Simulation summary

Calculations on corundum-type vanadium sesquioxide with r2SCAN yield a computed energy band gap of 0.00 eV. Measurements on V2O3 (monoclinic, antiferromagnetic insulator, C2/c) find a band gap of 0.75 eV (single crystal, optical conductivity).
Calculations on the (100) half-Heusler BiMgNi surface in F4̄3m, #216 (no spin) with r2SCAN yield a work function φ of 4.06 eV.
With r²SCAN+rVV10, we obtain for the (100) Ca₃Cl₃P perovskite surface an E_surf of 0.49 J/m².
Calculations on gamma-magnesium silver antimonide with the RPA on a second structure type (on r²SCAN's orbitals) yield a ΔE_RPA (ZrBeSi-type phase − this phase) of 162 meV per atom and an abs(ΔE_RPA) vs. the ZrBeSi-type phase of 162 meV per atom.
With r2SCAN, we obtain for the (001) surface of BaCaPb in Pnma an E_surf of 0.57 J/m².
With HSE06, we obtain for GaO₆Y₃ in Cmc2₁, #36 a computed energy band gap of 5.45 eV. When GaO6Y3 (Cmc21) is measured, the band gap is 5.49 eV (powder, UV-visible absorption).
Calculations on L12 MnPt₃ with r2SCAN yield an E_form of -0.52 eV atom⁻¹.
With r2SCAN, we obtain for MgPd₈ in I4/mmm, #139 a net spin moment of 0.00 μ_B/atom.
With r2SCAN, we obtain for Lu₂MnSn₂ in C2/m, #12 a compression modulus of 76 GPa.
With diffusion Monte Carlo on cohesion (with LDA's fixed nodes, against r²SCAN), we obtain for jadeite (AlNaO₆Si₂) a DMC correction to E_coh of 0.06 eV atom⁻¹.
Calculations on Fe₅O₈Si in P2₁/c, #14 with r²SCAN+U yield a net spin moment of 0.00 μ_B/atom.
With r2SCAN, we obtain for the (120) surface of MgSnN2 in Pna21 an E_surf of 1.75 J/m².
With r2SCAN, we obtain for Mn2Be3B2 in Cmmm a net spin moment of 0.00 μ_B/atom.
Calculations on zinc hexafluorostannate in R3̄, #148 with r2SCAN yield a compression modulus of 26 GPa.
With r²SCAN+rVV10, we obtain for K3YF6 in P21/c an average volume per atom of 18.1 Å³ per atom.
With r2SCAN, we obtain for Nb₆Sn₅ in Immm, #71 a density of 8.64 g/cm^3, an energy above the lowest-energy combination of other phases of -12 meV per atom, a cohesion energy of 5.17 eV atom⁻¹ and a total DOS at the Fermi energy of 0.50 per eV per atom. In experiments on it, the density is 8.6 g/cm³.
With the RPA on the volume (on r²SCAN's orbitals), we obtain for C₂Th₃Tl in P6₃/mmc, #194 an equilibrium volume V0 within the random phase approximation (RPA) of 23.43 Å³ per atom.
With HSE06, we obtain for Cr₃LiO₁₃P₃ in P2₁/m, #11 a computed energy band gap of 1.62 eV.
With BEEF-vdW, we obtain for BaGe₆N₈ in Imm2, #44 (compare: mixture) a BEEF-vdW formation energy of -0.159 eV atom⁻¹, a BEEF-vdW ensemble standard deviation of the formation energy of 0.112 eV atom⁻¹, a spread of ΔE = E − E(competing-phase mixture) of 6 meV per atom and a fraction of ensemble samples in which its formation from the competing phases is energetically favourable of 100 %.
Calculations on AlHNaP in P6₃mc, #186 with r2SCAN yield a compression modulus of 44 GPa.
With r²SCAN+U, we obtain for Al₂FeLi₃O₆ in C2/m, #12 an average volume per atom of 8.4 Å³ per atom.
With r2SCAN, we obtain for Al₅Fe₆Ga in Cmmm, #65 a density of 5.84 g/cm^3, an energy above the lowest-energy combination of other phases of -4 meV per atom, a cohesion energy of 4.30 eV atom⁻¹ and a total DOS at the Fermi energy of 0.22 per eV per atom.
With HSE06, we obtain for Sc4Ga2O9 in P21/c a computed min. direct gap of 5.50 eV.
Calculations on Ba₂Nb₅O₉ in P4/mmm, #123 with r2SCAN yield an E_form of -2.82 eV atom⁻¹.